{"formula": "trigonal In₃GaAl₂P₆", "sg": "P3m1, No. 156", "xc": "DFT-PBEsol", "calculated width of the largest electronic gap close to EF [eV]": 0.804, "calculated E_LUMO − E_HOMO [eV]": 0.804}
{"formula": "hexagonal ordered Pd₃Zn₀.₅Hg₀.₅", "sg": "P-6m2, No. 187", "case": "neutral palladium vacancy (V_Pd) (site 1 of 2), 24 atoms per supercell", "xc": "DFT (r2SCAN)", "remark": "doubtful", "DOS within ~0.4 eV of EF [states/eV per atom]": 0.669}
{"formula": "GaAl5P6", "sg": "Cm", "case": "neutral Al vacancy (site 3 of 5), 36-atom cell", "xc": "DFT (LDA)", "remark": "doubtful: the moment doesn't fit the electron count, so bands are partly filled on this k-mesh", "net μ_spin per cell [μB]": 1.468, "largest on-site spin moment [μB]": 0.166}
{"formula": "ilmenite-type MgGeO3", "sg": "R-3", "case": "neutral O vacancy, 40-atom cell", "xc": "DFT-PBEsol", "calculated width of the largest electronic gap close to EF [eV]": 2.641, "calculated E_LUMO − E_HOMO [eV]": 2.641, "measured": "undoped MgGeO3 (Pbca): optical gap = 5.68 eV (polycrystal, 295 K, diffuse reflectance)"}
{"formula": "trigonal Pt₂Ga₃", "sg": "P-3m1, No. 164", "case": "(0001) slab, 15.7 Å thin film", "xc": "DFT-PBE", "work function [eV]": 4.25}
{"formula": "MgSnGe4O6", "sg": "Pmm2", "xc": "r²SCAN+rVV10", "ρ_calc [g/cc]": 4.929, "average nearest-neighbor distance [angstrom]": 1.964, "length of lattice vector a [angstrom]": 3.954, "unit-cell edge length b [angstrom]": 9.833, "c-axis lattice parameter [angstrom]": 4.588, "mean interatomic distance between tin and its 4 nearest neighbouring atoms [angstrom]": 2.237}
{"formula": "delta′-NbN", "sg": "P63/mmc", "case": "neutral N interstitial, 36-atom cell, N-rich", "xc": "DFT-PBEsol", "formation energy [eV]": 4.02}
{"formula": "C14 Laves phase TiFe₂", "case": "(10-10) slab, 11.9 Å thin film", "xc": "MACE-MPA-0 (machine-learned potential)", "E_surf [J m-2]": 2.59}